Simulation summary

Compound & Space group & Case & Method & Computed VBM–CBM gap [eV] & observed \\
\hline
HfNiP & P63/mmc & - & GGA-PBEsol & 0.00 & - \\
orthorhombic Pd$_4$Au & Immm, No. 71 & - & vdW-DF3-opt1 & 0.00 & - \\
Ba2ScSbO6 & Fm-3m & - & DFT-LDA & 3.45 & band gap 4.2 eV (powder, diffuse reflectance) \\
trigonal ordered HfS$_{0.5}$SeTe$_{0.5}$ & P3m1, No. 156 & fixed Ge$_2$SSe$_2$Te cell & HSE & 0.00 & - \\
trigonal KLaBaF$_6$ & P3, No. 143 & - & HSE & 9.06 & - \\
monoclinic ordered In$_{0.75}$Ga$_{0.25}$Sb$_{0.5}$As$_{0.5}$ & Cm, No. 8 & - & SCAN+rVV10 & 0.00 & - \\
orthorhombic InSnF$_5$ & Immm, No. 71 & +0.75% (001) biaxial strain & HSE & 3.15 & - \\
hexagonal ordered Mg$_{0.5}$Zn$_{0.5}$O & P$\bar{6}$m2, No. 187 & +3% (10$\bar{1}$0) biaxial strain & TPSS & 1.35 & Mg0.5Zn0.5O (alloy): band gap 4.5 eV (film, metastable solid solution) \\
orthorhombic ordered In$_{0.2}$Al$_{0.8}$As$_{0.6}$Sb$_{0.4}$ & Imm2, No. 44 & - & LAK & 1.55 & - \\
ClN3Pb & P2_1/m & +2.4% uniaxial strain along [001] & HISS & 4.14 & - \\
tetragonal Pd$_2$AuZn$_3$ & P4/mmm, No. 123 & 2.5 GPa & HISS & 0.00 & - \\
trigonal TiSi$_2$C$_3$ & P3m1, No. 156 & -2% uniaxial deformation along [0001] & B3PW91 & 2.50 & - \\